First-principles data

Li2WN2 (P63/mmc) was studied in r2SCAN, where its theoretical density equals 8.61 g/cm^3 and its E_coh equals 4.94 eV atom⁻¹. ScTiPd2Sn2 (P-4m2) was studied in LDA, where its volume per atom equals 19.6 Å^3/atom. Within r2SCAN, Mg14Rh6IrCu21 (P1) is found to have a B_0 of 119 GPa. Within r2SCAN, the (10-11) face of Ba2Ir5Ga2 (R-3m) is found to have a surface energy γ of 1.28 J m⁻². potassium stannate (Pnma) was studied in the study of doping limits (r2SCAN, against HSE06's band edges), where its VBM-referenced Fermi energy at the hole-doping limit equals 0.49 eV and its E_C − E_F at the n-type doping limit equals -0.45 eV. Within r2SCAN, Pt2GeAsSe2 (P21) is found to have an E_form of -0.52 eV atom⁻¹. Within r2SCAN, the (10-10) face of Sc5Ru3 (P63/mcm) is found to have a r2SCAN E_ads(CH4, molecular) of -0.13 eV. Within HSE06, YV3O9 (C2/c) is found to have a calculated direct band gap of 4.31 eV and a calculated band gap in the presence of spin-orbit coupling of 4.28 eV. Within r2SCAN, Rb2HgCdF6 (I4/m) is found to have an E_form of -2.44 eV atom⁻¹. Within a learned potential, on slabs that it relaxed and DFT didn't, 2H-CuInO2 (P63/mmc) is found to have a weighted surface energy ⟨γ⟩ from the Wulff construction (slabs optimised with an ML potential, not with DFT) of 1.18 J m⁻², an area fraction of the dominant facet family in the Wulff shape (MLIP-relaxed slabs, no DFT relaxation) of 63 %, a flatness of the equilibrium crystal shape from slabs relaxed with a machine-learning potential rather than DFT of 1, an elongation of the Wulff polyhedron based on surface slabs relaxed by a machine-learned force field instead of DFT of 1.83 and a sphericity Ψ of the Wulff construction from slabs optimized with a machine-learned interatomic potential and not with DFT of 0.90. Within r2SCAN+rVV10, CuAlSiTe4 (I-4) is found to have a B_0 of 41 GPa. The (100) face of Ag2Nb3O7F3 (P21) was studied in band alignment in G0W0 (on r2SCAN's bands), where its ionization energy (G0W0) equals 9.34 eV and its G0W0 electron affinity equals 6.09 eV. BaMg3Al2Ge2O10Cl2 (C2) was studied in r2SCAN, where its magnetic moment equals 0.00 μ_B/atom. Ba2PdGeSi2 (Fmmm) was studied in r2SCAN+rVV10, where its theoretical density equals 5.46 g/cm^3, its energy relative to competing phases equals 6 meV atom⁻¹, its E_coh equals 4.45 eV atom⁻¹ and its D(E_F) equals 0.62 per eV per atom. Zr3GeO8 (I-42m) was studied in HSE06, where its calculated direct band gap equals 5.92 eV and its calculated band gap in the presence of spin-orbit coupling equals 5.72 eV. Within derived from HSE06, and from the study of self-trapping (r2SCAN, with the carrier's self-interaction removed), with any spin-orbit correction, K2ZnGeO4 (Pca21) is found to have a calculated conduction band minimum relative to the small hole polaron level, with any spin-orbit correction to E_g of 3.40 eV. Within r2SCAN, CuGaAl (R-3m) is found to have a magnetic moment of 0.00 μ_B/atom. Within r2SCAN, Zr2ZnGa5 (I4/mmm) is found to have a magnetic moment of 0.00 μ_B/atom. Within r2SCAN, a dilute O solute in Y5Ta2N5 (I4/mmm) is found to have a N-site substitutional solution enthalpy of O of -6.89 eV, an E_sol(O_N) at the solubility limit of 0.05 eV and a misfit volume of substitutional oxygen on the nitrogen sublattice of -3.1 Å^3. Within r2SCAN, the (10-10) face of Ni2In2Ge (P-3m1) (nonmagnetic calculation) is found to have a surface energy γ of 0.84 J m⁻². Within r2SCAN+rVV10, KBa5SiAsO2 (Pmn21) is found to have a volume per atom of 29.6 Å^3/atom. Within r2SCAN, the (061) face of YRuSi2 (Cmcm) is found to have a surface energy γ of 1.46 J m⁻². The (131) face of Na3Mg2SbO6 (C2/m) was studied in r2SCAN, where its r2SCAN E_ads(H2, molecular) equals -0.07 eV. ordered Ga1.125Al0.875O3 (Pm) was studied in r2SCAN, where its G equals 93 GPa and its Young's modulus equals 241 GPa. Ba35PtO36 (Amm2) was studied in r2SCAN, where its G equals 28 GPa and its Young's modulus equals 74 GPa. Within r2SCAN0, Mg16ThSi7O32 (P-43m) is found to have a calculated energy band gap of 7.75 eV. Within r2SCAN+rVV10, ZrMo3Te6I2 (P63/mmc) is found to have a theoretical density of 7.14 g/cm^3, an energy relative to competing phases of 194 meV atom⁻¹ and an E_coh of 3.85 eV atom⁻¹. Within HSE06, antimony(III) fluoride (Ama2) is found to have a calculated direct band gap of 6.34 eV and a calculated band gap in the presence of spin-orbit coupling of 5.81 eV. As measured, SbF3 (Ama2) has an optical gap of 4.3 eV (UV-vis-NIR absorption edge). TiCoRuGa (F-43m) was studied in r2SCAN, where its volume per atom equals 13.0 Å^3/atom. Within HSE06, Ra4GeTe2 (I-42d) is found to have a calculated direct band gap of 0.93 eV and a calculated band gap in the presence of spin-orbit coupling of 0.89 eV. Within r2SCAN+rVV10, rock-salt manganese(II) telluride is found to have a magnetic moment of 0.00 μ_B/atom. MgHfS3 (C2/m) was studied in r2SCAN, where its E_form equals -1.73 eV atom⁻¹.